| crystal | symmetry | system | theory | remark | result | measured |
|---|---|---|---|---|---|---|
| Mn2InSbO6 | R3 | - | DFT (r2SCAN) | not the ground state | largest atomic spin magnetic moment 4.338 μ_B | Mn2InSbO6 (alloy, R3): ordered moment 3.2 μB (for Mn, 2 K, neutron powder diffraction) |
| HfZrP2S2 | Imm2 | on the lattice of HfZrAs2S2 | hybrid DFT (HSE06) | - | density of states within about 0.2 eV of the Fermi energy 0.106 states/eV per atom | - |
| K2Li2SeTe | P4mm | - | DFT-PBEsol | - | lowest Γ-point phonon frequency excluding acoustic modes (imaginary reported as negative) 79.43 cm⁻¹; ⟨ε∞⟩ 4.399; polarization-averaged long-wavelength refractive index 2.098; birefringence (ne − no) -0.068 | - |
| Cd3SnSe4 | I-42m | on the lattice of Cd3ZnSe4 | hybrid DFT (HSE06) | - | average nearest-neighbor distance ⟨dNN⟩ 2.584 Å; average Sn-site bond length (4 nearest neighbors) 2.776 Å | - |
| Ga₃PSb₂ | P3m1 | at a pressure of 0.5 GPa | mBEEF | doubtful: the cell may not be fully relaxed | density of states within about 0.2 eV of the Fermi energy 0.028 states/eV per atom | - |
| B₂NP | P4̄m2 | - | hybrid DFT (HSE06) | - | lowest Γ-point phonon frequency excluding acoustic modes (imaginary reported as negative) 433.3 cm⁻¹ | - |
| potassium oxide | Pnma | - | DFT (r2SCAN) | - | V/N 19.8 Å^3/atom | K2O (Fm-3m): volume 22.22 Å³/atom (diffraction) |
| magnesium cyanamide | R3̄m | +0.75% equibiaxial strain in (0001) | HSE06+BSE | - | binding energy Eb of the lowest-energy direct exciton 1.350 eV; n(589 nm) with excitonic effects 1.922 | - |
| In2Ga2Al3N7 | R3m | - | DFT-PBEsol | - | electron effective mass m* 0.16 m₀ | - |
| WNbSi (tungsten niobium silicide) | Pmmn | - | mBEEF | - | density of states within about 0.2 eV of the Fermi energy 0.495 states/eV per atom | - |
| Na₂AlH₅ (sodium aluminum hydride) | P4/mmm | - | hybrid DFT (HSE06) | - | ρ 1.332 g cm⁻³; average nearest-neighbor distance ⟨dNN⟩ 1.927 Å; unit cell dimension a 5.352 Å; lattice constant c 3.394 Å; average Na-site bond length (10 nearest neighbors) 2.573 Å | - |
| PtTe (platinum telluride) | R3̄m | uniaxial [11̄00] strain of +2.4% | r2SCAN+D3(BJ) | - | mean transverse strain ε_trans -1.010 % | - |
| ordered Zr₀.₅Ti₀.₅SeTe | P3m1 | uniaxial [112̄0] strain of -0.5% | rVV10 | - | density of states within about 0.2 eV of the Fermi energy 0.364 states/eV per atom; energy relative to the unstrained structure 0.128 meV per atom; applied uniaxial stress (σ > 0 for tension) -0.337 GPa | - |
| Hg4SSeTe2 | R3m | on the lattice of Cd4SSeTe2 | rMS-RPBEl | - | density of states within about 0.2 eV of the Fermi energy 0.055 states/eV per atom | - |
| dreyerite (bismuth vanadate) | - | uniaxial [100] strain of +0.8% | hybrid DFT (HSE06) | - | V/N 14.3 Å^3/atom | unstrained BiVO4 (I41/amd): volume 14.63 Å³/atom (diffraction) |
| MgCdPb2Sb4 | I-4 | - | DFT (r2SCAN) | - | density of states within about 0.2 eV of the Fermi energy 0.040 states/eV per atom | - |